Simulation summary

Q: What does DFT (r2SCAN) give for neutral antisite nickel on the palladium sublattice (Ni_{Pd}) (site 3 of 3) in Rb4Pd3Ni3S8 in C2 (36-atom cell, from the pure elements)?
A: The formation energy is -0.06 eV.

Q: What does DFT (PBEsol) give for a neutral Al-on-As antisite (site 5 of 5) in In5AlPAs5 in P1 (24-atom cell)?
A: The calculated gap between filled and empty levels is 0.000 eV.

Q: What does DFT (PBEsol) give for a (010)-oriented InGa3As3Sb surface in Cm (4.2 Å film)?
A: The surface energy is 0.46 J/m2.

Q: What does DFT (PBE) give for a neutral C vacancy (site 2 of 3) in Si5C3Ge2 in P3m1 (30-atom cell)?
A: The mean outward shift of the defect site's first shell of neighbours is -0.259 Å and the largest shift of a host atom is 1.394 Å.

Q: What does DFT (PBEsol) give for a free-standing 2D crystal of ScBiSb2Se6 (remark: doubtful)?
A: The ionization potential is 5.81 eV.

Q: What does HSE06@PBE give for a sheet of 4H-SnS2 in P63mc (2 layers)?
A: The calculated band gap is 2.22 eV.
Experimentally, bulk SnS2 (4-layer polytype, P63mc) has a band gap of 2.22 eV (optical absorption).

Task: estimate the MACE-MPA-0 (machine-learned potential) result for Hg3Mg3SeS5 in P31m.
Answer: formation energy -0.77 eV/atom

Q: What does DFT (PBEsol) give for a neutral vacant germanium site (Va_{Ge}) (site 3 of 5) in SiGe5N8 in Cc (28-atom cell)?
A: The net spin moment of the cell is 4 μB and the largest spin moment on one atom is 0.581 μB.

Task: estimate the DFT (PBEsol) result for S substituting for Cl in Ba2PCl in R-3m (1 in 7).
Answer: net spin moment of the cell 0.998 μB and largest spin moment on one atom 0.056 μB

Q: What does DFT (PBEsol) give for hcp cobalt metal?
A: The volume is 10.3 Å³/atom.
Experiment gives Co (P63/mmc) a volume of 11.07 Å³/atom (diffraction).

Task: estimate the optB88-vdW result for Ti3Sb in Pm-3n.
Answer: density of states within about 0.4 eV of the Fermi level 1.527 states/eV per atom

Task: estimate the DFT (PBEsol) result for AuCuSn8 in C222.
Answer: lowest optical phonon at the zone centre (negative if imaginary) 33.36 cm⁻¹

Q: What does DFT (LDA) give for a (100)-oriented CoPd surface in Pmmn (9.2 Å film)?
A: The work function is 4.54 eV.

Task: estimate the DFT (PBE) result for a (100)-oriented LaNiBN surface in P4/nmm (5.6 Å film).
Answer: density of states within about 0.2 eV of the Fermi level 0.527 states/eV per atom

Task: estimate the r²SCAN+rVV10 result for a sheet of FeNbSe4 in Cm (3 layers) (remark: doubtful: it includes the strain energy of another functional's geometry).
Answer: cleavage energy 0.35 J/m2

Q: What does DFT (PBEsol) give for CsCl-type ScCd?
A: The lattice constant a is 3.486 Å, the density is 6.168 g/cm³, the mean distance to the nearest neighbour is 3.019 Å and the shortest distance between two atoms is 3.019 Å.
As measured, it has a = 3.513 Å (CsCl type, 298 K).